First-principles data

Calculations on the (113) facet of ScHf4MoTc2O [#123] with r²SCAN (remark: perhaps lowered by a distortion) yield a γ_surf of 2.45 J/m2.
With r²SCAN+rVV10, we obtain for TlNbO2F2 [#7] a compression modulus of 59 GPa.
With a Pourbaix diagram (r²SCAN, with tabulated energies of ions and oxides), we obtain for Sc2Hf5N8 [#139] (pH: 7) a Gibbs free energy relative to the stable Pourbaix phases at 1.23 V and pH 7 of 3.62 eV per atom, a fraction of atoms, not counting oxygen and hydrogen, that pass into solution or the gas phase at pH 7 and a potential of 1.23 V of 53 % and a V(O-containing solid products)/V(parent) at pH 7, E = 1.23 V of 1.3.
With r²SCAN, we obtain for RbSb2O4(PO4) [#15] a thermal-conductivity-weighted median phonon mean free path at 300 K from r2SCAN BTE calculations of 12.6 nm and a proportion of heat-carrying phonon scattering due to four-phonon interactions in an r2SCAN BTE calculation at 300 K of 11.0 %.
Calculations on Fe3OF5 [#65] (temperature: 300, grain: 50) with Boltzmann equation in r²SCAN+U (remark: without scattering by spins) yield a r2SCAN+U BTE lattice thermal conductivity κ_lat at 300 K, averaged over x, y and z of 6.30 W/(m K), a lattice thermal conductivity along the least conductive direction at 300 K (BTE, r2SCAN+U) of 5.79 W/(m K), a lattice thermal conductivity anisotropy κ_max/κ_min at 300 K (r2SCAN+U, BTE) of 1.15 and an average lattice thermal conductivity at 300 K for a grain size of 50 nm (r2SCAN+U) of 4.5 W/(m K).
Calculations on CaO2 [#205] with r²SCAN yield a shear elastic modulus of 18 GPa and an elastic modulus of 52 GPa.
Calculations on Cs2MgGeTe4 [#5] with Boltzmann equation in r²SCAN+rVV10 yield a relative coherence contribution to the lattice thermal conductivity at 300 K (BTE, r2SCAN) of 17.07 %, a highest-to-lowest directional ratio of lattice thermal conductivity κ_l at 300 K obtained by solving the BTE with r2SCAN force constants of 1.76, a lattice thermal conductivity along the least conductive direction at 300 K (BTE, r2SCAN) of 0.33 W/(m K), a r2SCAN BTE mode-averaged phonon linewidth normalized by frequency at 300 K of 3.84 % and an isotropically averaged lattice contribution to the thermal conductivity at 300 K (vdW-corrected r2SCAN) of 0.43 W/(m K).
Calculations on SmPd4Au4 [#139] with r²SCAN yield a heat of formation of -0.44 eV per atom.
Calculations on RbB4N4 [P-6m2] (wavelength: 1550, thickness: 10) with r²SCAN, from the optical spectrum yield a free-carrier plasma frequency ω_p of 2.43 eV.
With r²SCAN, we obtain for β-GaSe [P63/mmc] a cell volume per atom of 25.7 Å3/atom. Experiment gives it a volume of 24.24 Å³/atom (diffraction).
With r²SCAN, we obtain for Be6Al6C3Se5S4 [#1] a crystallographic density D_x of 3.35 g cm⁻³, a formation energy ΔE_cp relative to the most competing phases of 43 meV per atom and a crystal binding energy relative to isolated atoms of 4.63 eV per atom.
With r²SCAN, we obtain for the (010) facet of Fe2Pd [#71] a WF of 4.13 eV.
Calculations on the (201) facet of MoTc4Si3 [#63] with r²SCAN yield a γ_surf of 2.40 J/m2.
Calculations on CaScAlSi2 [Pnma] with phonons alone in r²SCAN, at 300 K yield an electronic mean free path ℓ at T = 300 K calculated with r²SCAN of 11.2 nm.
With r²SCAN, we obtain for the (20-1) facet of Hg2Ge2AsP3 [#5] a γ_surf of 0.55 J/m2.
Calculations on Sr2Te5Cl2 [P21/c] with rev-vdW-DF2 yield a cell volume per atom of 30.9 Å3/atom.
With r²SCAN+U, we obtain for the (10-17) facet of MgTi(BO3)2 [#148] a γ_surf of 1.02 J/m2.
Calculations on Pt2VO6 [#12] with r²SCAN+U yield a shear elastic modulus of 67 GPa and an elastic modulus of 181 GPa.
With r²SCAN+rVV10, we obtain for ordered Cs0.875Li0.125Pb [#15] a crystallographic density D_x of 6.00 g cm⁻³, a formation energy ΔE_cp relative to the most competing phases of 49 meV per atom and a crystal binding energy relative to isolated atoms of 2.35 eV per atom.
Calculations on Zr6Al3BC7 [#160] with r²SCAN yield a shear elastic modulus of 143 GPa and an elastic modulus of 347 GPa.
Calculations on MnCoSn [#63] with r²SCAN yield a compression modulus of 104 GPa.
Calculations on Ag3TaTe4 [P-43m] (temperature: 300) with r²SCAN+rVV10 yield a r2SCAN-BTE phonon thermal conductivity at 300 K, maximised over all directions of 2.22 W/(m K), an average lattice thermal conductivity κ_L at 300 K without isotope scattering (Boltzmann transport equation, r2SCAN) of 2.23 W/(m K), a proportion of heat-carrying phonon scattering due to four-phonon interactions in an r2SCAN BTE calculation at 300 K of 33.5 %, a thermal-conductivity-weighted median phonon mean free path at 300 K from r2SCAN BTE calculations of 85.1 nm, an a-axis lattice thermal conductivity at 300 K (r2SCAN, phonon BTE) of 2.22 W/(m K) and a κ_ph(300 K) parallel to b from the Peierls–Boltzmann equation at the r²SCAN level of 2.22 W/(m K).
Calculations on Cu9Al3Si [#215] with r²SCAN yield a spectral width of the hyperbolic region of 0.00 eV, a CIELAB chroma C*_ab of 3, a lightness index L* of 83, a CIE a* of 3, a b* component in CIE L*a*b* color space of 1 and a smallest eigenvalue of the plasma frequency tensor of 3.94 eV.
Calculations on PtGeIrAsS2 [#7] with an optimally tuned hybrid (PBE-based) yield a tuned short-range Fock exchange fraction α of 17.4 % and a spread of the WF selected for tuning of 4.57 Å².